According to LAK, Sn4PbGe3 (space group Pm) (+2.25% shear strain between [010] and [001]) has a density of states within about 0.2 eV of the Fermi energy of 0.049 states/eV per atom.
According to PET-OMat-S (machine-learned potential), HfNiSn (hafnium nickel tin) (space group F-43m) (on the lattice of HfPdSn) has a lowest optical-branch frequency at the BZ center (negative for an imaginary mode) of 133.1 cm^-1.
According to DFT (r2SCAN), rock-salt barium sulfide (space group Fm-3m) (on the lattice of BaSe) has a calculated VBM–CBM gap of 2.65 eV. In the lab, unstrained BaS (Fm-3m) shows a band gap of 4.0 eV.
According to DFT-LDA, AlB5N4P2 (space group P3m1) (remark: doubtful: it includes the strain energy of another functional's geometry) has a formation energy per atom of -0.32 eV atom⁻¹.
At the DFT (PBEsol) level, hexagonal close-packed nickel shows a magnetic moment per atom of 0.64 μ_B/atom. As measured, Ni (fcc, Fm-3m) has a saturation moment per atom of 0.606 μB (0 K).
At the PET-MAD-S 1.6+D3(BJ) (machine-learned potential) level, 1T-SnSSe (+2.4% uniaxial strain along [11-20]) shows a strain energy per atom of 4.058 meV/atom and a uniaxial tensile stress (negative in compression) of 2.151 GPa.
According to PBE+D4, hexagonal gallium phosphide (-1.5% biaxial strain in the (0001) plane) has an electron effective mass of 0.32 m0. Measurements on unstrained GaP (zincblende, F-43m) find an electron mass of 0.35 m_e.
According to DFT (r2SCAN), Mn4B6O15 (space group P1) has a max. atomic spin moment ms of 3.800 Bohr magnetons.
According to LAK, TaWS3Se (space group P3m1) has a density of states within about 0.2 eV of the Fermi energy of 0.383 states/eV per atom.
At the DFT-LDA level, Hf5NbN6 (space group C2/m) shows a density of states within about 0.4 eV of the Fermi energy of 0.297 states/eV per atom.
At the DFT (PBE) level, Mo3RuNi2Si3 (space group P3m1) (+1% biaxial strain in the (0001) plane) shows a cell volume per atom of 15.4 Å³ per atom.
At the rev-vdW-DF2 level, FePdAsCl (space group Pmm2) shows a cell volume per atom of 19.8 Å³ per atom.
According to GW (G0W0@PBE), InSc2BN4 (space group Cm) (+1.5% biaxial strain in the (010) plane) has a calculated VBM–CBM gap of 1.33 eV.
According to RPBE, Zr2Ta3C5 (space group R-3m) (-3.6% biaxial strain in the (0001) plane) has a density of states within about 0.2 eV of the Fermi energy of 0.259 states/eV per atom.
According to DFT (PBEsol), SrCa2F6 (space group I4/mmm) has a calculated direct band gap of 6.879 eV.
At the DFT (PBEsol) level, Sr2ZrPbO6 (space group P4mm) shows a cell volume per atom of 14.8 Å³ per atom.
According to DFT (PBE), ZrSiO4 (zirconium silicate) (space group R-3m) (at 8 GPa) has a calculated direct band gap of 3.588 eV.
At the hybrid DFT (HSE06) level, AuCuO (space group Cmme) (at 3 GPa) shows a calculated direct band gap of 1.274 eV.
At the PET-OMat-S (machine-learned potential) level, IrMn (space group P4/mmm) shows a cell volume per atom of 13.3 Å³ per atom. Measurements on IrMn (P4/mmm) find a volume of 13.53 Å³/atom (diffraction).
According to DFT (PBE), Hf3Al3C5 (space group P63/mmc) (at 2 GPa) has a lattice parameter a of 3.319 Å, a c of 27.38 Å, a mass density of 8.604 g/cm³, an average nearest-neighbor distance of 2.127 Å, a d_min(C–first shell) of 1.916 Å and a longest C–neighbour distance in the first coordination sphere of 2.347 Å.
At the PET-OMat-S (machine-learned potential) level, Co7Ni (space group Pmm2) shows a cell volume per atom of 10.8 Å³ per atom.
According to PET-MAD-S 1.6 (machine-learned potential), Li2FCl (space group P4/mmm) has a formation energy per atom of -2.45 eV atom⁻¹.
At the DFT (PBEsol) level, ordered Zr0.5Hf0.5O2 (space group C2) shows a cell volume per atom of 30.2 Å³ per atom.
At the DFT-LDA level, rock-salt PbSe (space group Fm-3m) shows a cell volume per atom of 27.4 Å³ per atom. As measured, it has a volume of 28.71 Å³/atom (diffraction).
At the DFT (PBEsol) level, Ba2YPaO6 (space group Fm-3m) (at 10 GPa) (remark: doubtful) shows an electron effective mass of 5.86 m0.
At the DFT (PBEsol) level, PtNiGeSi (space group Pm) (at 2.5 GPa) shows a calculated VBM–CBM gap of 0.00 eV.
At the MACE-MPA-0 (machine-learned potential) level, CSi2O6 (space group C222) shows a formation energy per atom of -2.22 eV atom⁻¹.
At the MACE-MPA-0 (machine-learned potential) level, B2NAs (space group P-4m2) (remark: doubtful: it relaxed to a cell whose proportions differ from the given one's by over 8%) shows a formation energy per atom of 0.05 eV atom⁻¹.
At the PBE+U level, Eu2Si5N8 (space group Pmn21) shows a cell volume per atom of 12.4 Å³ per atom. Experimentally, it has a volume of 12.11 Å³/atom (293 K, diffraction).
According to PET-OMat-S (machine-learned potential), NaLi2CuHfSe4 (space group P-42m) has a Voigt–Reuss–Hill shear modulus of 7.29 GPa, an isotropic Young's modulus in the Voigt–Reuss–Hill (VRH) scheme of 19.92 GPa, a C11 of 42.56 GPa, a C12 of 12.99 GPa, a C13 of 15.13 GPa and a C33 of 53.01 GPa.
According to PET-OMAD-S (machine-learned potential), TaMo3N4 (space group P2/m) has a Voigt–Reuss–Hill shear modulus of 202.3 GPa, an isotropic Young's modulus in the Voigt–Reuss–Hill (VRH) scheme of 506.4 GPa, a polycrystalline Poisson's ratio ν (Hill average) of 0.252, a polycrystalline longitudinal sound velocity of 7.482 km/s, a shear sound speed (polycrystalline) of 4.310 km/s and a Debye temperature from elastic constants of 661.2 K.
At the PBE0@PBE level, ordered In0.5Ga1.5O3 (space group R3) (-0.8% biaxial strain in the (0001) plane) shows a calculated VBM–CBM gap of 4.62 eV. Experiment gives In0.5Ga1.5O3 (alloy) a band gap of 4.55 eV (PLD film).